First-principles data

r2SCAN+rVV10 predicts that SnSe7 (P-3m1) has a calculated least direct gap of 0.59 eV.
r²SCAN predicts that SrTa2H7 (I41md) has a volume of 9.1 Å³ per atom.
r2SCAN+U predicts that RbFeO2 (rubidium ferrite) (P21/c) has a shear modulus of 25 GPa and a Young's modulus of 65 GPa.
r2SCAN+U gives Mg3VO4 (Pm-3m) a largest atomic moment of 2.19 μB, a magnetisation of 0.00 T and a lead of parallel spins over the best other order of -107 meV per magnetic atom.
r²SCAN predicts that ZrNbO4 (I41md) has a lead of parallel spins over the best other order of 21 meV per magnetic atom.
r2SCAN+U+rVV10 predicts that Li7CdMn6S7Br7 (P2/m) has a largest atomic moment of 4.46 μB, a magnetisation of 0.00 T and a lead of parallel spins over the best other order of -37 meV per magnetic atom.
r2SCAN+rVV10 predicts that Mg2Sc2Se5 (C222) has a formation energy of -1.75 eV per atom.
r²SCAN predicts that ZrWB4 (P6/mmm) has a calculated band gap of 0.00 eV.
r2SCAN+rVV10 predicts that ScMnInBi3 (P3m1) (remark: the magnetic order is undecided) has a largest atomic moment of 4.14 μB, a magnetisation of 0.28 T, a size of the spin polarisation at Fermi level of 7 % and a lead of parallel spins over the best other order of 0.0 meV per magnetic atom.
r2SCAN+U gives CoRuO2(BO3) (P21/c) a density of 5.38 g/cm³ and an energy above competing phases of 35 meV/atom.
r2SCAN with independent particles and HSE06's gap predicts that HfI2Br (C2/m) (gap: HSE06, wavelength: 589, thickness: 500) has a spread of the onset of absorption between polarisations of 0.03 eV, an absorption coefficient at 589 nm of 0.79 per μm, a limiting solar efficiency of a film 500 nm thick of 16.4 % and an electronic permittivity by independent particles of 5.26.
r²SCAN gives a (1 1 0) slab of LuCr2Zn4 (I4/mmm) a surface energy of 1.53 J/m².
r2SCAN+rVV10 predicts that PtSn3O5 (Pc) has a volume of 13.9 Å³ per atom.
r²SCAN predicts that Fe5ZnAl9 (I4) has a density of 5.12 g/cm³, an energy above competing phases of 50 meV/atom, a cohesive energy of 4.00 eV/atom and a states at Fermi level of 0.38 per eV per atom.
r²SCAN gives Ni4Pd11CdSe2 (P4/mmm) (remark: the magnetic order is undecided) a largest atomic moment of 0.97 μB, a magnetisation of 0.19 T, a size of the spin polarisation at Fermi level of 39 % and a lead of parallel spins over the best other order of 0.0 meV per magnetic atom.
GGA-PBEsol gives Sr12Co5FeGa6As6O18 (C222) (remark: the magnetic order is undecided) a net magnetic moment of 0.02 μB per atom.
r2SCAN+rVV10 gives Y2Mg3P4 (P2/m) a formation energy of -1.23 eV per atom.
r2SCAN+rVV10 predicts that CuPtSe2 (P42/mmc) has a formation energy of -0.25 eV per atom.
r²SCAN predicts that PtAgC (P-3) has a density of 12.39 g/cm³, an energy above competing phases of 52 meV/atom, a cohesive energy of 5.39 eV/atom and a states at Fermi level of 0.26 per eV per atom.
r²SCAN predicts that BePdF6 (P21/c) has a formation energy of -2.15 eV per atom.
r2SCAN+U gives BaMo2O4 (P21212) a formation energy of -2.29 eV per atom.
r2SCAN+U gives Bi4Fe2O9 (P-421c) a calculated least direct gap of 1.63 eV.
G0W0@HSE06 with spin-orbit coupling gives BaCaAu2As2 (Pnnm) (start: HSE06) a margin of the class by G0W0 of 0.68 eV, an inversion energy by G0W0 (negative if inverted) of -0.68 eV and a lasting inversion energy by G0W0 of -0.68 eV.
r2SCAN+rVV10 gives Sn2VO3(BO3) (P21/c) a formation energy of -2.15 eV per atom.
r²SCAN predicts that Cr2FeP3 (Pnma) has a density of 5.54 g/cm³, an energy above competing phases of 62 meV/atom, a cohesive energy of 4.10 eV/atom and a states at Fermi level of 0.41 per eV per atom.
r²SCAN gives ScAl2N3 (Imm2) a calculated least direct gap of 0.88 eV.
r²SCAN predicts that TiVAl4 (P4/nmm) has a volume of 15.0 Å³ per atom.
r2SCAN+DMFT at 600 K, paramagnetic gives TiVN2 (Fd-3m) (double counting: following, bands: r2scan, kelvin: 600) a paramagnet's gap by DMFT of 0.0 eV.
r²SCAN gives the (211) surface of Li23Mg6V3N16 (I-43m) a surface energy of 0.77 J/m².
r²SCAN predicts that Zn3MoO6 (Pban) has a formation energy of -1.73 eV per atom.
r2SCAN+rVV10 predicts that B2O3 (diboron trioxide) (Cmcm) has a bulk modulus of 60 GPa. Measurements on B2O3 (Cmc21) find a bulk modulus of 169 GPa (powder, synchrotron X-ray diffraction in a diamond anvil cell).
r2SCAN, harmonic gives Fe2P-type zirconium(IV) oxide a lowest optical phonon at Γ (negative if imaginary) by r2SCAN of 109 cm⁻¹, a highest phonon at Γ without the LO shift by r2SCAN of 731 cm⁻¹, a lowest phonon among the waves that double the cell (negative if imaginary) by r2SCAN of 106 cm⁻¹, a most imaginary phonon (negative, or 0 if there is none) by r2SCAN of -35 cm⁻¹ and a top of the phonon spectrum by r2SCAN of 741 cm⁻¹. In experiments on ZrO2 (monoclinic, P21/c), the highest zone-centre phonon is 757 cm⁻¹ (highest Raman-active mode, Raman spectroscopy).